First-principles data

Compound  Space group  System  Method  Remark  Result  experiment
ordered Ge1.5Si1.5N4  #5  +3.6% axial strain in the [100] direction  PET-OMat-S (machine-learned potential)  -  E_strain 14.34 meV atom⁻¹; longitudinal stress in uniaxial tension (+) or compression (−) 11.96 GPa  -
w-BN  P63mc  -1.5% uniaxial strain along [0001]  non-SCC DFTB (tight binding)  -  effective mass of electrons 0.68 mₑ  -
TiSiC2  #156  -  PET-MAD-S 1.6 (machine-learned potential)  -  atomic volume 11.7 Å3/atom  -
In2TeS  Ima2  -  PET-MAD-S 1.6 (machine-learned potential)  -  atomic volume 29.9 Å3/atom  -
GaB3SbAs3  #46  -  PBE+D3(BJ)  -  calculated Eg 0.25 eV  -
HfTi3Se5O3  #25  -  DFT (PBEsol)  -  a-axis length 3.264 angstrom; b-axis lattice constant 8.800 angstrom; unit-cell parameter c 7.804 angstrom; ρ 5.668 g/cm³; ⟨dNN⟩ 2.153 angstrom; shortest Hf nearest-neighbour distance 2.027 angstrom  -
ordered Ta0.25Nb0.75As0.5Sb0.5  #8  -  r²SCAN+rVV10  -  electronic density of states near the Fermi level (within about 0.2 eV) 0.226 states/eV per atom  -
Zr3Co3Ge2Si  #174  -  DFT (PBE)  doubtful: it includes the strain energy of another functional's geometry  formation energy -0.68 eV per atom  -
SnGe7  Pmm2  -  DFT (PBE)  -  electronic density of states near the Fermi level (within about 0.2 eV) 0.041 states/eV per atom  -
In3GaN3As  Pm  -1.2% uniaxial strain along [100]  DFT (PBEsol)  -  calculated Eg 0.00 eV  -
CoFe  #15  -  DFT (PBE)  -  atomic volume 11.4 Å3/atom  CoFe (Pm-3m): volume = 11.66 Å³/atom (diffraction)
CaCu5-type lanthanum pentanickel  #191  -  PW91  -  total magnetic moment per atom 0.24 Bohr magnetons per atom  -
MgCuClBr3  -  ultrathin sheet  BLYP  -  calculated Eg 0.00 eV  -
Li3Hg  #225  -  DFT (PBEsol)  -  electronic density of states near the Fermi level (within about 0.2 eV) 0.411 states/eV per atom; average Fermi velocity 8.003 10⁵ m/s  -
ordered Hf0.5Ti0.5O2  #7  -1.6% biaxial strain parallel to (001)  DFT (PBEsol)  -  a-axis length 4.854 angstrom; b-axis lattice constant 4.867 angstrom; unit-cell parameter c 5.386 angstrom; ρ 7.618 g/cm³; ⟨dNN⟩ 1.896 angstrom; shortest Hf nearest-neighbour distance 2.026 angstrom  unstrained Hf0.5Ti0.5O2 (Pbcn): density = 7.21 g/cm³
ordered In0.2Ga0.4Al0.4As  #8  +1% biaxial strain parallel to (001)  r²SCAN+D3(BJ)  -  direction-averaged hole mass mh (harmonic mean) 0.174 mₑ  -
cubic RbPbBr3  Pm-3m  -  WC  -  calculated minimum direct band gap 1.655 eV  -
Co6MnO8  #166  -  DFT (PBE)  -  ρ 6.029 g/cm³; ⟨dNN⟩ 2.005 angstrom; a-axis length 5.832 angstrom; unit-cell parameter c 15.05 angstrom; avg. NN distance at the Co site (6 neighbors) 2.104 angstrom  -
delafossite PdCrO2  -  -  DFT (PBEsol)  not the ground state  calculated Eg 0.00 eV  band gap = 0 eV (delafossite, paramagnetic, metallic, no gap)
Si4CGe3  #6  +1.2% axial strain in the [001] direction  DFT (LDA)  -  calculated Eg 0.00 eV  -
TaMo2CN2  #187  -  PET-OMAD-S (machine-learned potential)  -  Voigt–Reuss–Hill shear modulus 197.3 GPa; Young's modulus (Voigt–Reuss–Hill average) 495.5 GPa; C11 564.4 GPa; C12 198.3 GPa; C13 201.8 GPa; C33 727.4 GPa  -
CdZnSnO4  #26  pressurized to 4 GPa  hybrid DFT (HSE06)  -  calculated Eg 2.30 eV  -
Nb2S5  #55  -  rSCAN  doubtful: it includes the strain energy of another functional's geometry  formation energy -0.75 eV per atom  -
Ag2ClBr  Fd-3m  -  DFT (PBE)  -  ρ 5.856 g/cm³; ⟨dNN⟩ 2.846 angstrom; a-axis length 11.45 angstrom  -
Na3Cl2I  #164  +0.8% biaxial strain parallel to (0001)  GW (G₀W₀@LDA)  -  calculated minimum direct band gap 5.069 eV  -
Co2NiSi6  #71  pressurized to 20 GPa  DFT (r2SCAN)  -  electronic density of states near the Fermi level (within about 0.2 eV) 0.182 states/eV per atom  -
Ge2N2O  Cmc21  -  PBE0@PBE  -  calculated Eg 4.74 eV  -
ordered WS1.5Se0.5  -  ultrathin sheet  DFT (PBEsol)  doubtful  ionization potential (IP) 5.74 eV  -
Hf8Al2C3N3  #164  -  MACE-MPA-0 (machine-learned potential)  -  min. optical phonon freq. at Γ (imag. as negative) 33.81 1/cm  -
Nb2WTiO8  #6  +1.6% biaxial strain parallel to (001)  SCAN  -  calculated Eg 0.00 eV  -
Al4B4N7P  #25  -  r²SCAN+rVV10  -  direction-averaged hole mass mh (harmonic mean) 1.088 mₑ  -
wurtzite mercury(II) sulfide  -  wurtzite input cell  DFT (PBEsol)  -  formation energy -0.17 eV per atom  HgS (red, P3121): formation enthalpy = -13.9 kcal/mol (298 K)